First-principles data

Calculations on antifluorite Na2Te with r2SCAN+D4 yield a V/N of 32 Å³ per atom. When Na2Te (Fm-3m) is measured, the volume is 32.42 Å³/atom (diffraction). Calculations on D022 VNi3 [I4/mmm] with revPBE yield a net spin moment of 0.0 μB/atom. Calculations on KV4O10 [Cmcm] with r2SCAN0 (remark: in its own antiferromagnetic order) yield a net spin moment of 0.0 μB/atom. Calculations on UO2 [Fm-3m] with vdW-DF2 yield a U spin moment of 1.71 μB. In the lab, it shows an ordered moment of 1.78 μB (fluorite, single crystal, for U, 5 K, neutron diffraction). Calculations on olivine-type BeAl2O4 with BEEF-vdW yield a V/N of 8 Å³ per atom. In the lab, it shows a volume of 8.16 Å³/atom (diffraction). Calculations on cubic perovskite CaZrO3 with RPBE yield a lattice parameter a of 4.167 Å. Experiment gives CaZrO3 (Pm-3m) a = 4.02 Å (diffraction). With HSE06 hybrid DFT, we obtain for columbite NiNb2O6 a V/N of 11 Å³ per atom. In experiments on NiNb2O6 (Pbcn), the volume is 11.16 Å³/atom (diffraction). With B3LYP, we obtain for chalcopyrite LiInTe2 [I-42d] an E_form of -0.9 eV/atom. With HSE06+D3, we obtain for kosmochlor (NaCrSi2O6) a second-order elastic constant C33 of 311 GPa, a second-order elastic constant C44 of 77.3 GPa and a second-order elastic constant C66 of 107 GPa. With PBE0, we obtain for F1 O5 Pb1 Se1 V1 [Pbca, orthorhombic] an E_form of -1.7 eV/atom. With r2SCANh, Reuss's bound, as under hydrostatic pressure, we obtain for tetragonal TlInSe2 [I4/mcm, tetragonal] a bulk modulus B_0 of 28 GPa. Calculations on DyNiSb [F-43m] with B3LYP (remark: 4f levels left out) yield a calculated direct gap E_g^dir of 1.83 eV.